Simulation summary

## zincite (zinc oxide), +0.5% strain applied along the [1-100] axis
rigid-ion Morse (force field) results
volume per atom: 11.6 Å³ per atom
expt.: unstrained ZnO (P63mc): volume = 11.90 Å³/atom (293 K, diffraction)

## CaMgSe2 in P4/mmm
MACE-MPA-0 (machine-learned potential) results
volume per atom: 24.0 Å³ per atom

## chalcopyrite MgSiP2 in I-42d, at 1 GPa
BEEF-vdW results
volume per atom: 20.8 Å³ per atom
expt.: MgSiP2 (I-42d) at ambient pressure: volume = 20.65 Å³/atom (diffraction)

## NiAs-type MgSe in P63/mmc
HSE12 results
volume per atom: 20.2 Å³ per atom